First-principles data

Compound & Space group & Case & Theory & Remark & Result & lab value \\
\hline
ordered Al$_{0.5}$Ga$_{1.5}$O$_3$ & R3 & (10$\bar{1}$0) biaxial strain, ε$_∥$ = +1.6%, ε$_⊥$ = 0 & PBE+D3 & - & theoretical E$_{gap}$ 2.94 eV & Al0.5Ga1.5O3 (alloy, monoclinic beta, C2/m): band gap = 5.15 eV (film, XPS energy loss onset) \\
2H-MoTe2 & P63/mmc & +2.4% uniaxial strain along [1-100] & rVV10 & - & V/N 26.9 A^3/atom & unstrained MoTe2 (P63/mmc): volume = 24.96 Å³/atom (diffraction) \\
In$_4$TeSe$_2$S & Cm & - & DFT (PBEsol) & doubtful: the gap is so narrow that the bands may be crossed or inverted & theoretical minimum direct energy gap 0.484 eV & - \\
NbS2 & P63/mmc & on the lattice of NbSe2 & r2SCAN+D3(BJ) & - & density of states N(E) averaged over approximately E$_F$ ± 0.2 eV 1.033 states/eV per atom; Voigt–Reuss–Hill shear modulus 18.29 GPa; polycrystalline Young's modulus (Hill) 43.65 GPa; elastic stiffness constant C$_{11}$ 136.3 GPa; elastic stiffness constant C$_{12}$ 47.61 GPa; elastic stiffness constant C$_{13}$ -3.83 GPa & - \\